Computed values

Sr2HfTiO6 [I4/m] by SevenNet-0 (machine-learned potential) => lowest optical phonon at the zone centre (negative if imaginary) -52.40 cm⁻¹
Sb<sub>4</sub>P<sub>3</sub>I<sub>3</sub> [Pm, #6], at 2 GPa by GGA-PBEsol => lattice constant a 11.44 Å, lattice constant b 3.886 Å, lattice constant c 12.11 Å, density 5.932 g/cm³, mean distance to the nearest neighbour 2.754 Å, shortest distance from Sb to its first shell of neighbours 2.569 Å
Ag<sub>2</sub>AuCl<sub>3</sub> [P-3m1, #164] by SevenNet-l3i5 (machine-learned potential) => energy of formation -0.23 eV per atom
bismuth [P4/nmm, #129], at 3 GPa by GGA-PBEsol => volume 31.0 Å³ per atom [experimental value: Bi (R-3m) at ambient pressure: volume = 35.38 Å³/atom (diffraction)]
B2 AuCd, (001) in-plane biaxial strain of +0.8% by revPBE => density of states within about 0.2 eV of the Fermi level 0.251 states/eV per atom, mean Fermi velocity 15.27 10⁵ m/s, energy relative to the unstrained cell 0.841 meV/atom, mean in-plane stress, positive in tension 0.642 GPa
MgZnO2 [P3m1], +1.5% uniaxial strain along [11-20] by GGA-PBEsol (remark: without LO-TO splitting) => top optical phonon 535 cm⁻¹
InGa<sub>3</sub>As<sub>2</sub>Sb<sub>2</sub> [Cmm2, #35], (001) in-plane biaxial strain of -1% by PBE+D3 => energy relative to the unstrained cell 1.602 meV/atom, mean in-plane stress, positive in tension -0.833 GPa
ZrSiC2 [P3m1] by GGA-PBE (remark: doubtful) => mean electron mass 0.54 electron masses
CuPS<sub>2</sub> [Amm2, #38] by GGA-PBEsol => density 4.276 g/cm³, mean distance to the nearest neighbour 2.349 Å, lattice constant a 3.425 Å, lattice constant b 3.215 Å, lattice constant c 11.19 Å, mean distance from the P site to its 8 nearest neighbours 2.613 Å
ordered Ge<sub>0.875</sub>Sn<sub>0.125</sub> [P3m1, #156] by r²SCAN => energy of formation 0.05 eV per atom
Li<sub>4</sub>CoAuIn<sub>2</sub> [R3m, #160] by MACE-MPA-0 (machine-learned potential) => energy of formation -0.25 eV per atom
CdZn<sub>2</sub>S<sub>3</sub> [P3m1, #156] by GGA-PBE => volume 22.1 Å³ per atom
ordered InP<sub>0.5</sub>Sb<sub>0.5</sub> [P-4m2, #115] by GGA-PBE (remark: without LO-TO splitting) => top optical phonon 262 cm⁻¹
ordered Ge<sub>1.5</sub>Si<sub>1.5</sub>N<sub>4</sub> [Pm, #6], (010) in-plane biaxial strain of +0.8% by PET-MAD-S 1.6 (machine-learned potential) => energy relative to the unstrained cell 2.156 meV/atom, mean in-plane stress, positive in tension 3.797 GPa
In<sub>4</sub>P<sub>2</sub>AsSb [P-4m2, #115], at 6 GPa by GGA-PBE => volume 26.7 Å³ per atom
In<sub>6</sub>SbBi<sub>5</sub> [Pmm2, #25], +2% (001) biaxial strain, out-of-plane dimension fixed by GGA-PBE (remark: doubtful) => density of states within about 0.4 eV of the Fermi level 0.339 states/eV per atom